Simulation summary

TiSSe, two-dimensional structure / LDA (remark: doubtful: it includes the strain energy of another functional's geometry) / heat of formation: -1.2 eV atom⁻¹
β-quartz germania (P6_222) / AM05 / V/N: 17 A^3/atom [experiment: GeO2 (P42/mnm): volume 9.20 Å³/atom (diffraction)]